Calculated properties

- Co2GeSi2W (P4mm): r2SCAN cell volume per atom 12 Å^3/atom
- RuTi2Zr (P4mm): HSE06 cell volume per atom 17 Å^3/atom
- GaLiSe2 (I-42d): MACE-MPA-0+D3(BJ) (machine-learned potential) cell volume per atom 23 Å^3/atom [experimental value: GaLiSe2 (Pna21): volume 22.98 Å³/atom (diffraction)]
- CuRuZnZr (Pmmm): rev-vdW-DF2 cell volume per atom 15 Å^3/atom
- Ag8Au2InSb (C2/m): HSE12 cell volume per atom 19 Å^3/atom
- SnPb4SeTe4 (C2/m): revPBE0 cell volume per atom 34 Å^3/atom
- CoSi (P21/c): vdW-DF-cx cell volume per atom 11 Å^3/atom
- D022 InPd3: r2SCAN+SOC cell volume per atom 16 Å^3/atom
- Ba2CoFeMn2P4 (C222): r2SCAN+rVV10 (remark: doubtful: the cells may be in different spin or electronic states, so their differences needn't come from the stated change) cell volume per atom 18 Å^3/atom
- MgMn2P2 (P-3m1): PBEsol cell volume per atom 14 Å^3/atom
- Ge3Hf4Si (Pm): r2SCAN cell volume per atom 18 Å^3/atom
- LaSSeTl (P-6m2): PBEsol cell volume per atom 29 Å^3/atom
- Ir6SiGe (I-42m): HSE06 cell volume per atom 14 Å^3/atom
- GeIrV6 (Pm-3): HISS cell volume per atom 13 Å^3/atom
- Sr2CuAl (R3m): PBEsol cell volume per atom 33 Å^3/atom
- ilmenite-type CaO3Sn, -2% biaxial strain parallel to (0001): PBEsol cell volume per atom 13 Å^3/atom [experimental value: unstrained CaO3Sn (R-3): volume 13.29 Å³/atom (diffraction)]